Task: estimate the DFT-r2SCAN result for Ca3Se2Te (P-3m1) (at 1 GPa).
Answer: lattice parameter along the a axis 4.274 Å, unit-cell edge length c 10.50 Å, theoretical density 4.055 g/cm³, mean NN distance 3.003 Å, shortest Ca–neighbor distance in the first coordination shell 2.979 Å and longest center-to-vertex distance in the Ca coordination polyhedron 3.119 Å

Task: estimate the DFT-r2SCAN result for MgMo2O4 (Fd-3m) (at p = 9 GPa).
Answer: lattice parameter along the a axis 8.414 Å, theoretical density 6.249 g/cm³, mean NN distance 1.911 Å, shortest Mo–neighbor distance in the first coordination shell 2.094 Å, longest center-to-vertex distance in the Mo coordination polyhedron 2.094 Å and ΔV/V -3.786 %

Q: What does DFT-HSE06 give for ordered In0.25Ga0.5Al0.25As (Pmm2)?
A: The lattice parameter along the a axis is 4.085 Å, the b is 4.089 Å, the unit-cell edge length c is 11.61 Å, the theoretical density is 4.974 g/cm³, the mean NN distance is 2.488 Å and the shortest In–neighbor distance in the first coordination shell is 2.608 Å.

Task: estimate the DFT-r2SCAN result for ordered AlAs0.25Sb0.75 (P3m1) (+3% uniaxial deformation along [0001]).
Answer: lattice parameter along the a axis 4.249 Å, unit-cell edge length c 14.51 Å, theoretical density 4.011 g/cm³, mean NN distance 2.609 Å, shortest As–neighbor distance in the first coordination shell 2.519 Å and longest center-to-vertex distance in the As coordination polyhedron 2.574 Å

Q: What does DFT-r2SCAN give for Ca2CoNiN2 (Pmmm)?
A: The lattice parameter along the a axis is 3.485 Å, the b is 3.523 Å, the unit-cell edge length c is 7.098 Å, the theoretical density is 4.303 g/cm³, the mean NN distance is 1.999 Å and the mean separation ⟨d⟩ between nickel and its 2 closest neighbors is 1.761 Å.

Q: What does DFT-r2SCAN give for HfO2 (Pca21) (-3% uniaxial deformation along [001])?
A: The lattice parameter along the a axis is 5.253 Å, the b is 5.044 Å, the unit-cell edge length c is 4.886 Å, the theoretical density is 10.80 g/cm³, the mean NN distance is 2.049 Å and the shortest O–neighbor distance in the first coordination shell is 2.024 Å.
Experiment gives unstrained HfO2 (phase not stated) a density of 10.1 g/cm³.

Task: estimate the DFT-PBEsol result for YMn2Cu (R3m) (remark: doubtful: the run may have ended in a false, metastable or unconverged electronic or spin state).
Answer: lattice parameter along the a axis 3.836 Å

Task: estimate the DFT-r2SCAN result for CuPb2As3 (Cc) (-1.5% (010) biaxial strain).
Answer: lattice parameter along the a axis 7.304 Å, b 12.96 Å, unit-cell edge length c 7.279 Å, theoretical density 7.210 g/cm³, mean NN distance 2.479 Å and shortest As–neighbor distance in the first coordination shell 2.347 Å

Q: What does DFT-PBEsol give for ScAuO2 (P63/mmc) (+1% (0001) biaxial strain)?
A: The lattice parameter along the a axis is 3.245 Å, the unit-cell edge length c is 12.05 Å, the theoretical density is 8.276 g/cm³, the mean NN distance is 2.053 Å, the shortest Au–neighbor distance in the first coordination shell is 2.033 Å and the longest center-to-vertex distance in the Au coordination polyhedron is 2.033 Å.

Q: What does DFT-HSE06 give for zircon-type HfSiO4 (-2% (110) biaxial strain)?
A: The lattice parameter along the a axis is 6.604 Å, the unit-cell edge length c is 5.840 Å, the theoretical density is 7.061 g/cm³, the mean NN distance is 1.697 Å, the shortest O–neighbor distance in the first coordination shell is 1.612 Å and the longest center-to-vertex distance in the O coordination polyhedron is 1.612 Å.
In experiments on unstrained HfSiO4 (hafnon (zircon type), I41/amd), the density is 6.97 g/cm³. In experiments on unstrained HfSiO4 (hafnon, I41/amd), a = 6.573, c = 5.964 Å.

Task: estimate the DFT-r2SCAN result for cubic spinel ZnGa2O4 (-1% uniaxial deformation along [111]).
Answer: lattice parameter along the a axis 8.315 Å, theoretical density 6.213 g/cm³, mean NN distance 1.971 Å, shortest Ga–neighbor distance in the first coordination shell 1.986 Å, longest center-to-vertex distance in the Ga coordination polyhedron 1.991 Å and strain averaged over the two transverse directions 0.255 %
In the lab, unstrained ZnGa2O4 (Fd-3m) shows a = 8.338 Å (Rietveld refinement of powder diffraction). In the lab, unstrained ZnGa2O4 (Fd-3m) shows a density of 6.1544 g/cm³.

Q: What does DFT-HSE06 give for Ca2BiBr (R-3m) (-1% uniaxial deformation along [0001])?
A: The lattice parameter along the a axis is 4.650 Å, the unit-cell edge length c is 21.31 Å, the theoretical density is 4.607 g/cm³, the mean NN distance is 3.171 Å, the shortest Bi–neighbor distance in the first coordination shell is 3.120 Å and the longest center-to-vertex distance in the Bi coordination polyhedron is 3.120 Å.

Q: What does DFT-r2SCAN give for Mg3Zn2O5 (Immm)?
A: The lattice parameter along the a axis is 2.995 Å, the b is 4.225 Å, the unit-cell edge length c is 14.95 Å, the theoretical density is 4.980 g/cm³, the mean NN distance is 2.098 Å and the shortest Zn–neighbor distance in the first coordination shell is 2.113 Å.

Q: What does r2SCAN+D3(BJ) give for tetradymite-type Sb2SeTe2 (R-3m) (at 2 GPa)?
A: The lattice parameter along the a axis is 4.152 Å, the unit-cell edge length c is 29.42 Å, the theoretical density is 6.551 g/cm³, the mean NN distance is 2.960 Å, the shortest Sb–neighbor distance in the first coordination shell is 2.956 Å and the longest center-to-vertex distance in the Sb coordination polyhedron is 2.976 Å.
As measured, Sb2SeTe2 (rhombohedral tetradymite, R-3m) at ambient pressure has a = 4.178, c = 29.896 Å (300 K, hexagonal setting, powder XRD).

Q: What does DFT-r2SCAN give for Ti3Cu4 (I4/mmm)?
A: The lattice parameter along the a axis is 3.114 Å, the unit-cell edge length c is 19.78 Å, the theoretical density is 6.887 g/cm³ and the mean NN distance is 2.574 Å.
Experiment gives it a = 3.13, c = 19.94 Å (tetragonal).

Q: What does DFT-r2SCAN give for TiNiPtAl (F-43m) (at p = 8 GPa)?
A: The lattice parameter along the a axis is 5.983 Å, the theoretical density is 10.19 g/cm³, the mean NN distance is 2.591 Å and the average nearest-neighbor distance at the 8-coordinate Pt site is 2.591 Å.

Task: estimate the DFT-r2SCAN result for Sr2BiSbO6 (R-3) (at p = 2 GPa).
Answer: lattice parameter along the a axis 5.981 Å, unit-cell edge length c 14.12 Å, theoretical density 6.855 g/cm³, mean NN distance 2.122 Å, shortest Bi–neighbor distance in the first coordination shell 2.317 Å and longest center-to-vertex distance in the Bi coordination polyhedron 2.317 Å

Task: estimate the DFT-r2SCAN result for RhCuTe4 (P2/m).
Answer: lattice parameter along the a axis 5.409 Å, b 3.970 Å, unit-cell edge length c 7.194 Å, theoretical density 7.276 g/cm³, mean NN distance 2.622 Å and mean separation ⟨d⟩ between rhodium and its 6 closest neighbors 2.664 Å

Task: estimate the DFT-PBEsol result for InGeBi (Cm).
Answer: lattice parameter along the a axis 5.054 Å, b 4.880 Å, unit-cell edge length c 6.521 Å, theoretical density 8.802 g/cm³, mean NN distance 3.038 Å and lattice angle β of the conventional cell 111.6 °

Task: estimate the DFT-r2SCAN result for rhombohedral BiFeO3.
Answer: lattice parameter along the a axis 5.578 Å, unit-cell edge length c 13.87 Å, theoretical density 8.342 g/cm³ and mean NN distance 2.011 Å
When it is measured, a = 5.571, c = 13.858 Å (rhombohedrally distorted perovskite, single crystal, hexagonal setting, single-crystal diffraction) and the density is 8.38 g/cm³ (bulk).

Task: estimate the DFT-r2SCAN result for ordered Si0.5Ge0.25Sn0.25 (Fmm2) (+0.5% uniaxial deformation along [001]).
Answer: lattice parameter along the a axis 4.046 Å, b 9.689 Å, unit-cell edge length c 10.39 Å, theoretical density 4.038 g/cm³, mean NN distance 2.449 Å and shortest Ge–neighbor distance in the first coordination shell 2.427 Å

Task: estimate the DFT-r2SCAN result for TaCoNi2 (Fmmm).
Answer: lattice parameter along the a axis 5.041 Å, b 5.043 Å, unit-cell edge length c 7.492 Å, theoretical density 12.46 g/cm³, mean NN distance 2.520 Å and mean separation ⟨d⟩ between cobalt and its 12 closest neighbors 2.564 Å

Q: What does DFT-r2SCAN give for ordered PbSe0.5Te0.5 (Pmmn)?
A: The lattice parameter along the a axis is 4.417 Å, the b is 7.716 Å, the unit-cell edge length c is 7.651 Å, the theoretical density is 7.908 g/cm³ and the mean NN distance is 3.122 Å.

Task: estimate the DFT-PBEsol result for Pb4SnS4Se (R-3m).
Answer: lattice parameter along the a axis 4.179 Å, unit-cell edge length c 51.18 Å, theoretical density 7.431 g/cm³ and mean NN distance 2.940 Å

Task: estimate the DFT-r2SCAN result for SiTe2 (I-42d).
Answer: lattice parameter along the a axis 6.474 Å, unit-cell edge length c 9.902 Å, theoretical density 4.534 g/cm³, mean NN distance 2.529 Å, shortest Si–neighbor distance in the first coordination shell 2.529 Å and longest center-to-vertex distance in the Si coordination polyhedron 2.529 Å
Experimentally, SiTe2 (phase not stated) has a density of 4.39 g/cm³.

Q: What does DFT-HSE06 give for CsRbCd2P2 (P4mm) (+1.6% biaxial strain in the (001) plane)?
A: The lattice parameter along the a axis is 4.613 Å, the unit-cell edge length c is 8.376 Å, the theoretical density is 4.705 g/cm³, the mean NN distance is 3.015 Å, the shortest P–neighbor distance in the first coordination shell is 2.743 Å and the longest center-to-vertex distance in the P coordination polyhedron is 2.756 Å.

Task: estimate the DFT-r2SCAN result for Cd2HgSe2Te (Cm).
Answer: lattice parameter along the a axis 16.45 Å, b 4.453 Å, unit-cell edge length c 10.57 Å, theoretical density 6.332 g/cm³, mean NN distance 2.694 Å and lattice angle β of the conventional cell 105.5 °

Q: What does DFT-r2SCAN give for Sn3Ge2 (Imm2) (at 1 GPa)?
A: The lattice parameter along the a axis is 4.370 Å, the b is 4.369 Å, the unit-cell edge length c is 30.96 Å, the theoretical density is 5.633 g/cm³, the mean NN distance is 2.643 Å and the shortest Sn–neighbor distance in the first coordination shell is 2.650 Å.

Task: estimate the DFT-r2SCAN result for ordered Cd0.4Zn0.6S0.4Te0.6 (R3m).
Answer: lattice parameter along the a axis 4.249 Å, unit-cell edge length c 52.32 Å, theoretical density 5.285 g/cm³ and mean NN distance 2.551 Å

Q: What does DFT-r2SCAN give for ordered In0.25Ga0.5Al0.25P0.5As0.5 (Cm)?
A: The lattice parameter along the a axis is 13.32 Å, the b is 4.001 Å, the unit-cell edge length c is 6.960 Å, the theoretical density is 4.482 g/cm³, the mean NN distance is 2.415 Å and the lattice angle β of the conventional cell is 100.0 °.

Task: estimate the DFT-r2SCAN result for ordered Mg0.5Zn0.5Hf0.5Ti0.5N2 (P2/m) (-1.2% (001) biaxial strain).
Answer: lattice parameter along the a axis 5.248 Å, b 3.074 Å, unit-cell edge length c 5.392 Å, theoretical density 7.502 g/cm³, mean NN distance 2.130 Å and shortest Hf–neighbor distance in the first coordination shell 2.163 Å

Task: estimate the DFT-r2SCAN result for NaBi2TaO6 (R3).
Answer: lattice parameter along the a axis 5.821 Å, unit-cell edge length c 14.64 Å, theoretical density 8.323 g/cm³, mean NN distance 2.088 Å, shortest O–neighbor distance in the first coordination shell 1.917 Å and longest center-to-vertex distance in the O coordination polyhedron 2.363 Å